With PET-OMat-S (machine-learned potential), we obtain for a neutral silver-site vacancy (site 1 of 2) in Ag3Sb (Pmmn, #59) (32-atom cell, Ag-rich) a formation energy of 0.09 eV.

With PET-OMAD-S (machine-learned potential), we obtain for Nb2CN (R-3m, #166) a volume of 10.8 Å³/atom.

With GGA-PBEsol, we obtain for NbWMo (Fmm2) a lattice constant a of 3.175 Å, a lattice constant b of 4.509 Å, a lattice constant c of 13.47 Å, a density of 12.83 g/cm³, a mean distance to the nearest neighbour of 2.714 Å and a shortest distance between two atoms of 2.692 Å.

With GGA-PBE, we obtain for the (11-20) facet of Al2NP (P3m1, #156) (8.7 Å film) a surface energy of 0.29 J/m2.

With GGA-PBEsol, we obtain for MnNaK5Cl8 (Immm, #71) a shear modulus (Hill average) of 9.83 GPa, a Young's modulus (Hill average) of 25.01 GPa, a highest zone-centre vibration of the computed cell of 202.4 cm⁻¹, a largest spin moment on one atom of 4.348 μB, an energy of mixing from Na6MnCl8 and K6MnCl8 in the Fm-3m structure of 9.981 meV/atom and a Poisson's ratio (Hill average) of 0.272.

With GGA-PBEsol, we obtain for the (010) surface of Nb2AsP (Imm2) (5.1 Å film) a mean distance to the nearest neighbour of 2.498 Å, a distance between the film's outermost nuclei of 3.408 Å and a shortest distance between two atoms of 2.442 Å.

Calculations on OsCa2H6 (Fm-3m, #225) with GGA-PBE yield a calculated band gap of 2.74 eV.

Calculations on Al2PAs (R3m, #160) with GGA-PBEsol yield a lattice constant a of 3.942 Å and a lattice constant c of 19.32 Å.

Calculations on Hg4STe3 (Fmm2, #42) with Stillinger-Weber (force field) yield a volume of 31.3 Å³/atom.

With rev-vdW-DF2, we obtain for a sheet of Ge2SSe (P21/m) (1 layer) a calculated band gap of 1.32 eV. In the lab, bulk Ge2SSe (alloy, Pnma) shows a band gap of 1.28 eV (optical absorption).

Calculations on the (010) facet of Ge2BiSbTe5 (Cm, #8) (6.2 Å film) with GGA-PBE yield a surface energy of 0.08 J/m2.

With rVV10, we obtain for 2H-TaS2 a density of states within about 0.2 eV of the Fermi level of 0.827 states/eV per atom.

With PET-OMat-S (machine-learned potential), we obtain for the (100) facet of monoclinic CoGe (C2/m, #12) (5.7 Å film) a surface energy of 1.66 J/m2.

With revPBE+D3(BJ), we obtain for the (100) facet of SiSn (Imm2, #44) (6.3 Å film, hydrogen-capped) an ionization potential of 4.52 eV.

With LDA, we obtain for V substituting for Nb in NbSi3C4 (P3m1) (1 in 4) a density of states within about 0.4 eV of the Fermi level of 0.247 states/eV per atom, a net spin moment of the cell of 0.004 μB and a largest spin moment on one atom of 0.002 μB.

With PET-OMAD-S (machine-learned potential), we obtain for SnSi4Ge2C3 (Imm2) a volume of 14.9 Å³/atom.

With WC, we obtain for hafnium substituting for lutetium in LuN (I4/mmm, #139) (under -0.8% of biaxial strain in the (001) plane, 25% Hf) (remark: doubtful) a density of states within about 0.4 eV of the Fermi level of 0.138 states/eV per atom.

With GGA-PBEsol, we obtain for the (110) facet of Ta2O5 (Cmmm, #65) (11.1 Å film) a calculated band gap of 2.34 eV. When bulk Ta2O5 (phase not stated) is measured, the band gap is 4.0 eV (approximate).

Calculations on the (001) facet of FeB-type NiY (Pnma, #62) (10.8 Å film) with r²SCAN (remark: doubtful: it includes the strain energy of another functional's geometry) yield a surface energy of 1.37 J/m2.

Calculations on a sheet of CdCl2 (R-3m) (2 layers) with r2SCAN+D3(BJ) yield a cleavage energy of 0.20 J/m2.

With rev-vdW-DF2, we obtain for a neutral aluminum interstitial in Al2PSb (P3m1, #156) (36-atom cell, from the pure elements) (remark: doubtful: it includes the strain energy of another functional's geometry) a formation energy of 2.35 eV.

Calculations on TlAlTi6N2 (Fm-3m, #225) with PET-OMat-S (machine-learned potential) yield a formation energy of -0.88 eV/atom.

Calculations on the (001) facet of fcc In (7.2 Å film) with GGA-PBE yield a distance between the film's outermost nuclei of 4.699 Å and a shortest distance between two atoms of 3.347 Å.

Calculations on mackinawite (FeS) with rVV10 yield a lattice constant a of 3.614 Å and a lattice constant c of 5.024 Å. Experiment gives it a = 3.675, c = 5.03 Å (mackinawite, sulfur-deficient FeS1-x, x 0.04-0.07).